Calculated properties

| Formula | Space group | System | measured | Functional | Remark | Result |
|---|---|---|---|---|---|---|
| ZrRuRhGa | F-43m | - | - | PET-OMat-S (machine-learned potential) | - | volume 16 Å³ per atom |
| silicon monotelluride (SiTe) | Cmc2₁ | - | - | r2SCAN+D3(BJ) | without LO-TO splitting | highest zone-center phonon frequency 509 cm⁻¹ |
| niobium(II) oxide (NbO) | Pm-3m | under 2.5 GPa | NbO (Pm-3m) at ambient pressure: volume = 12.44 Å³/atom (diffraction) | BEEF-vdW | - | volume 13 Å³ per atom |
| WTiPd₄ | P4/mmm | - | - | DFT-PBEsol | - | volume 15 Å³ per atom |
| Ti₂ZnSn | I-4m2 | - | - | hybrid DFT (HSE06) | - | density of states within about 0.2 eV of the Fermi level 0.461 states/eV per atom; mean Fermi velocity 2.749 10⁵ m/s |
| ZrRu₄Ga₃ | P4/mmm | - | - | PBEsol+DMFT | - | largest lasting moment of a d shell in the paramagnet 0.137 μB; largest instantaneous moment of a d shell 1.467 μB; mass enhancement of the quasiparticles 1.208 |
| ZrTiN₂ | Pmmn | - | - | HISS+SOC | - | theoretical band gap 0.0 eV |
| cadmium monoxide (CdO) | I4/m | +3.6% strain along the [100] axis, no transverse cell relaxation | unstrained CdO (Fm-3m): optical gap = 2.5 eV (direct) | DFT-PBEsol | - | theoretical band gap 0.2 eV |